Calculated properties

Q: What does HSE06 hybrid DFT give for Ba3In2O6 (I4/mmm) (-0.75% uniaxial strain along [100])?
A: The calculated bandgap is 2.1 eV.
In experiments on unstrained Ba3In2O6 (tetragonal, I4/mmm), the band gap is 2.8 eV (powder).

Task: estimate the HSE06 hybrid DFT result for La4Sc3InO12 (P-1).
Answer: calculated bandgap 6.0 eV

Task: estimate the evGW0@r2SCAN result for C3H5N9 (P-1) (-1.5% biaxial strain in the (001) plane).
Answer: calculated bandgap 6.8 eV

Task: estimate the DFT (PBEsol) result for CsRbMg2SbP (P-3m1).
Answer: calculated bandgap 0.5 eV

Q: What does r2SCAN meta-GGA give for CeAu4ZnGa (I-4m2)?
A: The calculated bandgap is 0.0 eV.

Task: estimate the HSE06 hybrid DFT result for KMg4PAs2 (P4/mmm) (at 2 GPa).
Answer: calculated bandgap 1.7 eV

Q: What does rVV10 give for C52H46S4 (P-1)?
A: The calculated bandgap is 1.8 eV.

Q: What does HSE06 hybrid DFT give for TiNb2MoO6 (R3) (on the lattice of TiV2MoO6)?
A: The calculated bandgap is 0.0 eV.

Task: estimate the HSE06+D3(BJ) result for C4H6Cl10Si4 (P-1) (at 8 GPa).
Answer: calculated bandgap 5.9 eV

Q: What does HSE06+D3(BJ) give for C15H26O3S (P1)?
A: The calculated bandgap is 5.7 eV.

Task: estimate the HSE06 hybrid DFT result for Ge2SeTe (Pmn21) (+1.2% biaxial strain in the (010) plane).
Answer: calculated bandgap 1.1 eV

Task: estimate the HSE06@PBE result for MgZnMo2O8 (P2) (+2.25% shear strain between [010] and [001]).
Answer: calculated bandgap 4.2 eV